Computed values

GaAl3N2P2 [Pm] was studied in DFT-PBE, where its volume equals 15.2 Å³ per atom.
Cd6P3As [R-3m] was studied in PET-OMat-S (machine-learned potential), where its volume equals 25.3 Å³ per atom.
CoNiGeSi [Pm] (+2% uniaxial strain along [001]) was studied in DFT-PBEsol, where its volume equals 12.3 Å³ per atom.
B20 ruthenium monosilicide was studied in vdW-DF-C09, where its volume equals 13.1 Å³ per atom.
titanium nitride was studied in DFT (r2SCAN), where its volume equals 9.5 Å³ per atom. When it is measured, the volume is 9.51 Å³/atom (diffraction).
Within DFT-PBE, CdZnTe2 [R3m] (+2% biaxial strain in the (0001) plane) is found to have a volume of 33.7 Å³ per atom.
BaHf2W2S6 [P4/mmm] was studied in PET-OMAD-S (machine-learned potential), where its volume equals 19.6 Å³ per atom.
Within PBE+D3(BJ), AuGaSeTe [P-3m1] is found to have a volume of 24.7 Å³ per atom.
Within PET-OMat-S+D3(BJ) (machine-learned potential), ZrSn2S4Se2 [P3m1] is found to have a volume of 23.2 Å³ per atom.
Within DFT-PBE, Mo3CrN4 [P2/m] (+3% biaxial strain in the (001) plane) (remark: doubtful) is found to have a volume of 10.1 Å³ per atom.
rutile magnesium fluoride [P4₂/mnm] was studied in SevenNet-0 (machine-learned potential), where its volume equals 11.3 Å³ per atom. In experiments on it, the volume is 10.87 Å³/atom (diffraction).
ordered W₀.₅Mo₀.₅O₃ [P4mm] was studied in PET-MAD-S 1.6 (machine-learned potential), where its volume equals 14.1 Å³ per atom.
Within DFT (r2SCAN), ordered Hf₀.₅Ti₀.₅TaSi₂ [R3m] is found to have a volume of 17.3 Å³ per atom.
Within MEAM (force field), CoFeNi2 [Pmmm] (remark: not the ground state) is found to have a volume of 11.3 Å³ per atom.
Co₅Ni [P2/m] (+0.75% biaxial strain in the (001) plane) was studied in EAM (force field), where its volume equals 11.7 Å³ per atom.
HfSn₂SiO₈ [Pmmm] (+1% biaxial strain in the (001) plane) was studied in SevenNet-0 (machine-learned potential), where its volume equals 11.7 Å³ per atom.
FePtPdNi [Pmmm] (-1% uniaxial strain along [001]) was studied in DFT-PBE, where its volume equals 13.7 Å³ per atom.
HfNiGeSi [Pmn2₁] (-1.2% biaxial strain in the (010) plane) was studied in SevenNet-0 (machine-learned potential) (remark: doubtful: it relaxed to a cell whose proportions differ from the given one's by over 8%), where its volume equals 15.7 Å³ per atom.
Within PET-OMat-S (machine-learned potential), Fe2Co2PtNi7 [Pmm2] (+4.5% biaxial strain in the (001) plane) is found to have a volume of 11.7 Å³ per atom.
CuInSSe [Pmm2] was studied in DFT-PBEsol, where its volume equals 22.4 Å³ per atom.
Within PET-MAD-S 1.6 (machine-learned potential), Zr₂Ta [P3m1] is found to have a volume of 21.1 Å³ per atom.
InScZnO4 [R3m] (-1.6% biaxial strain in the (11-20) plane) was studied in PET-OMat-S (machine-learned potential), where its volume equals 12.9 Å³ per atom.
TaNb₃CN₃ [Pmm2] (-0.5% uniaxial strain along [001]) was studied in DFT-PBE, where its volume equals 11.0 Å³ per atom.
Within DFT-PBEsol, RbAgCuBr₄ [I-4m2] is found to have a volume of 34.3 Å³ per atom.